Crystal	Symmetry	Case	Functional	Remark	Result	lab value
Cu₂GaAlO₄	Imm2	-	HSE06	-	calculated largest spacing between adjacent energy levels near the Fermi level 2.984 eV; calculated highest occupied to lowest unoccupied eigenvalue gap 2.984 eV	CuAl0.5Ga0.5O2 (alloy, R-3m): band gap = 2.84 eV (optical absorption)
CuPSe	Pnma	-	PBEsol	-	formation energy from the elements -0.14 eV per atom	-
Sc2RuZn4	P4/nmm	(100) surface, 13.4 Å film	PBEsol	-	calculated band gap E_g 0.00 eV	-
HgZn₃STe₃	Amm2	(010) face, slab thickness = 8.5 Å	r2SCAN	-	ionization potential (IP) 5.40 eV	-
PdNi₅	P-62m	(10-10) face, slab thickness = 11.3 Å	HSE12s	-	electronic density of states near the Fermi level (within about 0.2 eV) 0.211 states/eV per atom; degree of spin polarisation around E_F 4.07 %; largest single-site spin moment (m_max) 1.315 μ_B	-
La₂YAlO₆	R-3	calcium dopant on an yttrium site (Ca_Y), 1-in-4 replacement	PBEsol	-	substitution energy 3.65 eV	-
HfZr2B6	P6/mmm	Ta substituting for Zr, 1 in 12	r²SCAN+D3(BJ)-ATM	-	electronic density of states near the Fermi level (within about 0.4 eV) 0.113 states/eV per atom	-
Ti₂Mo₄Si₅	C2/c	arsenic dopant on a silicon site (As_Si) (next to 6 Mo, 3 Si and 1 Ti), 1-in-20 replacement	r²SCAN+SOC	doubtful: it includes the strain energy of another functional's geometry	substitution energy 0.82 eV	-
Zr₂VFe₃	P6₃/mmc	(10-10) face, slab thickness = 8.7 Å	PBEsol	doubtful	calculated band gap E_g 0.00 eV	-
TaMoC₂	P-3m1	-	PBEsol	-	electronic density of states near the Fermi level (within about 0.4 eV) 0.564 states/eV per atom	-
Co2NiB	I-4	-	PET-OMat-S (machine-learned potential)	-	volume per atom 9.3 Å³ per atom	-
LuZn₂	Imma	(110) face, slab thickness = 9.1 Å	HSE06	doubtful: it includes the strain energy of another functional's geometry	surface energy γ 1.46 J/m^2	-
ScIn6GaN8	C2/m	neutral Ga-on-In antisite (site 2 of 3), 32-atom cell	OFR2	doubtful: the cells may differ in a second way, such as a distortion that only some of them made, so their differences needn't come from the stated change	calculated largest spacing between adjacent energy levels near the Fermi level 0.483 eV; calculated highest occupied to lowest unoccupied eigenvalue gap 0.483 eV	-
Ti6In2N	Fm-3m	(111) surface, 9.5 Å film	r²SCAN+SOC	-	work function Φ 4.57 eV	-
In₅GaP₂Sb₄	Cm	-	PET-MAD-S 1.6 (machine-learned potential)	-	modulus of rigidity (Hill average) 24.06 GPa; isotropic Young's modulus in the Voigt–Reuss–Hill (VRH) scheme 62.02 GPa; highest Gamma-point phonon wavenumber of the calculated cell 308.8 cm⁻¹; isotropic Poisson ratio (VRH) 0.289; empirical-model Hv 3.633 GPa; polycrystalline P-wave velocity 3.876 km/s	-
Hf4W2Al5Sn	Cm	close pair	mBEEF	doubtful: it includes the strain energy of another functional's geometry	energy change ΔE on forming the pair from isolated defects 0.210 eV	-